Compound & Space group & Case & Functional & Result & experiment \\
\hline
MnSn & P6/mmm & double counting: fixed, bands: r2scan, kelvin: 600 & r2SCAN+DMFT at 600 K with a fixed double counting & resistivity's change with a tenth of the assumed scattering rate 1 %; paramagnet's electronic thermal conductivity at 600 K by DMFT 6.5 W/(m K) & - \\
half-Heusler TiPtSn & F-43m & - & HSE06 & volume 19.5 Å³/atom & volume = 19.48 Å³/atom (diffraction) \\
ordered Ge$_{0.1875}$Si$_{0.8125}$ & P1, no. 1 & - & r²SCAN & shear modulus 66.7 GPa; Young's modulus 161 GPa & - \\
SnIn$_2$Se & I$\bar{4}$2d, no. 122 & - & r2SCAN+rVV10 & bulk modulus 43 GPa & - \\